DFT results

Calculations on CoRh2 (Fm-3m) with optB86b-vdW yield a net magnetic moment of 0.99 μB per atom.

Calculations on CrS2Se2V (P3m1) with rev-vdW-DF2 yield a net magnetic moment of 0.12 μB per atom.

With PBE, we obtain for EuFe2PAs (I4mm) (-2.4% uniaxial strain along [100], other dimensions held) a net magnetic moment of 1.36 μB per atom.

With PBEsol, we obtain for MnPt3 (Pm-3m) (on the lattice of MnNi3) a net magnetic moment of 0.95 μB per atom. In experiments on unstrained MnPt3 (Cu3Au type, Pm-3m), the saturation moment per atom is 1.01 μB (0 K, ordered state).

With PBE, we obtain for wolframite nickel tungstate (-1.5% biaxial strain in the (001) plane) a net magnetic moment of 0.33 μB per atom.

Calculations on a sheet of NiPd5Br2 with PBE yield a net magnetic moment of 0.35 μB per atom.

Calculations on CrMo2O12Sr4 (P1) with PBE+U yield a net magnetic moment of 0.10 μB per atom.

With PBEsol, we obtain for cubic perovskite strontium manganite a net magnetic moment of 0.00 μB per atom.

Calculations on CuF4Na2 (P2_1/c) with PBE+D3(BJ) yield a net magnetic moment of 0.14 μB per atom.

With HSE03, we obtain for manganese sulfide (MnS) (P6_3/mmc) (remark: not the ground state) a net magnetic moment of 2.50 μB per atom.

Calculations on Ba2FeF6 (Cmce) with PBE+U yield a net magnetic moment of 0.00 μB per atom.

With PBEsol, we obtain for chromium(III) telluride (Cr2Te3) (R-3) (+1% biaxial strain in the (11-20) plane, other dimensions held) a net magnetic moment of 1.21 μB per atom. As measured, unstrained CrTe1.5 (alloy, P-31c) has a saturation moment per atom of 0.72 μB (5 K, magnetisation isotherm).

Calculations on MnSe2Zn (C2/m) with LDA yield a net magnetic moment of 0.00 μB per atom.

Calculations on Au3Be3HgMn (R3) (+3% biaxial strain in the (0001) plane) with PBEsol yield a net magnetic moment of 0.00 μB per atom.

Calculations on nickel oxide (NiO) (P4/nmm) (on the lattice of SnO) with rev-vdW-DF2 yield a net magnetic moment of 0.57 μB per atom.

Calculations on FeNbO6Pb2 (P4/mmm) (+1.5% biaxial strain in the (100) plane) with r2SCAN yield a net magnetic moment of 0.48 μB per atom.

Calculations on Fe3Se3Tl (P6_3/m) (spins ferromagnetic) with optB86b-vdW yield a net magnetic moment of 0.86 μB per atom.

Calculations on IrRu (Pm-3m) (on the lattice of RuTa) with PBE (remark: doubtful) yield a net magnetic moment of 1.01 μB per atom.

With PBE, we obtain for marcasite-type chromium diantimonide a net magnetic moment of 0.67 μB per atom. Experiment gives CrSb2 (I4/mcm) a saturation moment per atom of 0.4 μB (saturation moment).

With LDA, we obtain for MnO (I-4m2) (-0.75% biaxial strain in the (001) plane) a net magnetic moment of 0.00 μB per atom.

With PW91, we obtain for lanthanum gadolinium oxide (LaGdO3) (P3m1) (+2% biaxial strain in the (0001) plane) a net magnetic moment of 1.40 μB per atom.

With WC, we obtain for CoFe2Ni5 (Pmmm) (-1.6% biaxial strain in the (100) plane) a net magnetic moment of 1.30 μB per atom.

With LDA, we obtain for L12 Fe3Pt (Pm-3m) a net magnetic moment of 1.89 μB per atom. Experimentally, Fe3Pt (Pm-3m) has a saturation moment per atom of 2.15 μB.

Calculations on Sr2ZrRuO6 (P4/mmm) with AM05 (remark: not the ground state; doubtful) yield a net magnetic moment of 0.00 μB per atom.